Compound; Symmetry; System; Method; Result; experimental value
orthorhombic SiS2; Ibam; -0.75% uniaxial strain along [010]; r²SCAN+D4; volume per atom 24.4 A^3/atom; unstrained SiS2 (Ibam): volume 24.96 Å³/atom (diffraction)
RhPTe; P213; -; DFT-HSE06; theoretical lowest direct bandgap 1.706 eV; -
tetragonal AlBAs2; P-4m2; -0.75% biaxial strain in the (001) plane; DFT-HSE06; "a 3.625 Å; c 10.82 Å; crystal density 4.384 g cm⁻³; mean nearest-neighbour distance 2.233 Å; minimum first-shell coordination distance d_min of B 2.145 Å; largest B–ligand distance in the first coordination shell 2.146 Å"; -
CaCuPtSi2; I-4m2; +1.2% biaxial strain in the (001) plane; HSEsol; "electronic DOS in a window of about ±0.2 eV centered on the Fermi energy 0.336 states/eV per atom; energy relative to the unstrained structure 2.387 meV per atom; average in-plane stress (σxx + σyy)/2 (tensile > 0) 2.088 GPa"; -
tetragonal Cu2HgSiSe4; I-42m; -; DFT-HSE06; min. optical phonon freq. at Γ (imag. as negative) 38.08 cm^-1; -
rhombohedral KBiSe2; R3m; at 3 GPa; TASK; theoretical lowest direct bandgap 2.483 eV; KBiSe2 (alloy, Fm-3m) at ambient pressure: band gap 0.84 eV (diffuse reflectance)
GaAl4Sb5; Imm2; -; DFT-HSE06; theoretical bandgap energy 1.57 eV; Al0.8Ga0.2Sb (alloy, F-43m): band gap 1.49 eV (300 K, cast ingot, p-type 8.6e17 to 2.8e18 cm-3, optical)
rhombohedral Ge3Si4C7; R3m; -; DFT-r2SCAN; "crystal density 4.468 g cm⁻³; mean nearest-neighbour distance 1.905 Å; a 3.143 Å; c 54.00 Å; ⟨d⟩ from the Ge site to its 4 NNs 1.952 Å"; -